Computed values

Task: estimate the r²SCAN result for Bi6MgO7(PO4)2 (C2).
Answer: theoretical SOC-corrected minimum direct gap 3.05 eV

Task: estimate the r²SCAN result for Ba3Ga2SnO8 (P-3m1).
Answer: theoretical SOC-corrected minimum direct gap 3.06 eV

Q: What does r2SCAN+rVV10 give for Cs2ThI8 (C2/m)?
A: The theoretical SOC-corrected minimum direct gap is 1.84 eV.

Task: estimate the r2SCAN+rVV10 result for Rb4SbBr (C2/c).
Answer: theoretical SOC-corrected minimum direct gap 0.32 eV

Q: What does r²SCAN give for Sr2(PO4)I (P21/c)?
A: The theoretical SOC-corrected minimum direct gap is 4.69 eV.

Task: estimate the r2SCAN+rVV10 result for Cu2Al2Te3Se (C2).
Answer: theoretical SOC-corrected minimum direct gap 1.31 eV

Task: estimate the r²SCAN result for LiPbGaF6 (P312).
Answer: theoretical SOC-corrected minimum direct gap 4.87 eV

Q: What does r²SCAN give for LiYb2Cl5 (C2/c)?
A: The theoretical SOC-corrected minimum direct gap is 1.03 eV.

Q: What does r²SCAN give for tetragonal TiSnO3?
A: The theoretical SOC-corrected minimum direct gap is 2.35 eV.

Task: estimate the r2SCAN+rVV10 result for CsAuBr2 (R-3m).
Answer: theoretical SOC-corrected minimum direct gap 3.77 eV

Task: estimate the r2SCAN+rVV10 result for Al2SnCl8 (C2/c).
Answer: theoretical SOC-corrected minimum direct gap 4.28 eV

Q: What does r2SCAN+rVV10 give for Tl8SeI3Cl3 (R-3m)?
A: The theoretical SOC-corrected minimum direct gap is 1.34 eV.

Q: What does r2SCAN+rVV10 give for Bi3InS6 (R3m)?
A: The theoretical SOC-corrected minimum direct gap is 0.57 eV.

Q: What does r2SCAN+rVV10 give for TeO2 (Pnma)?
A: The theoretical SOC-corrected minimum direct gap is 3.41 eV.
In the lab, TeO2 (alpha-TeO2 (paratellurite), P41212) shows a smallest direct gap of 3.79 eV (powder, diffuse reflectance spectroscopy).

Q: What does r²SCAN give for Na2HfSnS4 (P2/m)?
A: The theoretical SOC-corrected minimum direct gap is 0.27 eV.

Task: estimate the r²SCAN result for LiAuP2 (Cc).
Answer: theoretical SOC-corrected minimum direct gap 0.79 eV

Q: What does r²SCAN give for Cs3NaZn2Sn2 (Pm)?
A: The theoretical SOC-corrected minimum direct gap is 0.42 eV.

Task: estimate the r2SCAN+rVV10 result for TlMgInBr6 (P312).
Answer: theoretical SOC-corrected minimum direct gap 2.66 eV

Q: What does r2SCAN+rVV10 give for Cs2Tl2HgSe4 (P-1)?
A: The theoretical SOC-corrected minimum direct gap is 1.35 eV.

Task: estimate the r2SCAN+rVV10 result for Sr6Sn2NF (Fm-3m).
Answer: theoretical SOC-corrected minimum direct gap 0.06 eV

Task: estimate the r²SCAN result for AgPaV2O8 (P-3m1).
Answer: theoretical SOC-corrected minimum direct gap 2.59 eV

Task: estimate the r²SCAN result for Cs3Sr2PaO6 (C2/m).
Answer: theoretical SOC-corrected minimum direct gap 3.03 eV

Q: What does r²SCAN give for Cs3AgPb4 (Pmmn)?
A: The theoretical SOC-corrected minimum direct gap is 0.89 eV.

Task: estimate the r2SCAN+rVV10 result for C13H8I2O (Ccc2).
Answer: theoretical SOC-corrected minimum direct gap 2.65 eV